1. InScSb2S6 in R3m, no. 160, (0001) biaxial strain, ε = -3%: HSE06 calculated direct band gap 1.304 eV
2. Bi2Se3 in P2_1/m, no. 11: HSE06 calculated direct band gap 1.613 eV [expt.: Bi2Se3 (rhombohedral, R-3m): band gap 0.3 eV (single crystal)]
3. SnSi2 in I-4m2, no. 119, (001) biaxial strain, ε = -2%: HSE06 calculated direct band gap 0.902 eV
4. Mg3Zn2O5 in C2/m: r²SCAN+D3(BJ) calculated direct band gap 3.749 eV
5. K4OBrI in I4mm, no. 107: HSE06 calculated direct band gap 2.339 eV
6. Al4InP4As in R3m, no. 160, uniaxial strain ∥ [1-100]: +2%, transverse dimensions constant: PBEsol calculated direct band gap 1.759 eV
7. Cl in Fmmm, no. 69, at p = 2 GPa: rev-vdW-DF2 calculated direct band gap 0.288 eV
8. CsSbSe2 in R3m, no. 160: PBEsol calculated direct band gap 0.936 eV
9. TlLi2AsCl6 in R-3, no. 148: HSE06 calculated direct band gap 3.873 eV, orientationally averaged effective hole mass (harmonic average) 0.759 m0
10. Zn2CdS2Se in I-4m2, no. 119, at p = 1 GPa: HSE06 calculated direct band gap 2.495 eV
11. MgHg2STe2 in Cm, no. 8: mBJ calculated direct band gap 0.919 eV
12. Ga6As5Sb in P3m1, no. 156: HSE06 calculated direct band gap 0.424 eV
13. Ag2SnBr6 in R-3, at 4 GPa: r²SCAN+rVV10 calculated direct band gap 1.647 eV
14. ordered In0.2Al0.8N in R-3m, no. 166, (0001) biaxial strain, ε = +1.6%: DSH (remark: doubtful: differences from other cells or methods may come from unequal k-meshes, smearings or other settings) calculated direct band gap 4.749 eV [expt.: In0.2Al0.8N (alloy, P63mc): band gap 4.44 eV (film, in the basal plane, 300 K, spectroscopic ellipsometry)]
15. SiH3I in Pmn2_1, no. 31, at p = 3 GPa: DD-r²SCANH calculated direct band gap 4.704 eV
16. wurtzite BP, (11-20) biaxial strain, ε = +0.75%: DD-r²SCANH calculated direct band gap 3.495 eV [expt.: BP (F-43m): smallest direct gap 4.25 eV (film, photo- and electroreflectance)]